DFT results

Within r²SCAN, gold incorporated on the palladium sublattice (Au_Pd) (site 2 of 3) in La2Pd4BiSb3 in #115 (on 1 of 16 sublattice sites) is found to have an a of 4.681 angstrom, a c of 10.75 angstrom, a mean dopant-site bond length (CN = 4) of 2.755 angstrom and a volume change per atom of 0.447 %.
MgHfPt2Sb2 in #43 was studied in r²SCAN, where its a equals 8.953 angstrom, its b lattice parameter equals 8.953 angstrom and its c equals 12.71 angstrom.
Within PBEsol, zinc incorporated on the indium sublattice (Zn_In) in Cu2InMnSe4 in #121 (on 1 of 4 sublattice sites) is found to have an a of 5.626 angstrom, a c of 11.14 angstrom, a mean dopant-site bond length (CN = 4) of 2.450 angstrom and a volume change per atom of -1.926 %.
In the lab, Cu3Al (Fm-3m) shows a = 5.84 Å (β1, BiF3 type, listed for 300-600 C). D03 Cu3Al was studied in r²SCAN, where its a equals 5.782 angstrom.
Within r²SCAN, Sc3Zr in P4/mmm is found to have an a of 3.244 angstrom, a c of 9.274 angstrom, a calculated density of 3.847 g/cm3, a ⟨dNN⟩ of 3.207 angstrom and a closest atom–atom distance of 3.195 angstrom.
Within r²SCAN, cadmium incorporated on the lanthanum sublattice (Cd_La) in monoclinic LaNbO4 (on 1 of 4 sublattice sites) is found to have an a of 7.852 angstrom, a b lattice parameter of 11.41 angstrom, a c of 5.547 angstrom, a mean dopant-site bond length (CN = 8) of 2.460 angstrom and a volume change per atom of -2.756 %.
Within r²SCAN, zinc incorporated on the gallium sublattice (Zn_Ga) (next to 4 Cu, 4 Ga and 2 Pd) in Pd2Cu3Ga8 in #65 (on 1 of 16 sublattice sites) (remark: doubtful: the k-mesh, or the interpolation on it, may be too coarse) is found to have an a of 8.298 angstrom, a b lattice parameter of 11.73 angstrom, a c of 4.180 angstrom and a mean dopant-site bond length (CN = 10) of 2.716 angstrom.
As measured, Rb2Te5 (C2/m) has a = 12.144, b = 9.124, c = 5.75 Å (experimental cell quoted from ICSD 30734, on the paper's own axes). Within HSE06, Rb2Te5 in #12 is found to have an a of 11.73 angstrom, a b lattice parameter of 9.349 angstrom, a c of 5.789 angstrom, a calculated density of 4.725 g/cm3, a ⟨dNN⟩ of 3.080 angstrom and a lattice angle β of the conventional cell of 116.5 °.
Zr2Mo3Si4 in #14 was studied in r²SCAN, where its a equals 6.700 angstrom, its b lattice parameter equals 6.739 angstrom and its c equals 6.595 angstrom.
Carbon incorporated on the nitrogen sublattice (C_N) (next to 3 Hf and 3 Mo) in HfZrMoN3 in #186 (on 1 of 24 sublattice sites) was studied in r²SCAN, where its a equals 3.053 angstrom, its c equals 16.61 angstrom, its mean dopant-site bond length (CN = 6) equals 2.236 angstrom and its volume change per atom equals 0.113 %.
Chromium incorporated on the iron sublattice (Cr_Fe) in Mn3FeB4 in #6 (on 1 of 4 sublattice sites) was studied in PBEsol, where its a equals 4.058 angstrom, its b lattice parameter equals 2.955 angstrom, its c equals 5.361 angstrom, its mean dopant-site bond length (CN = 7) equals 2.153 angstrom and its volume change per atom equals 0.366 %.
Silicon incorporated on the gallium sublattice (Si_Ga) (site 2 of 3) in ordered SrGa1.5Al0.5 in #187 (on 1 of 12 sublattice sites) was studied in r²SCAN, where its a equals 4.326 angstrom, its c equals 9.620 angstrom, its mean dopant-site bond length (CN = 3) equals 2.497 angstrom and its volume change per atom equals -0.926 %.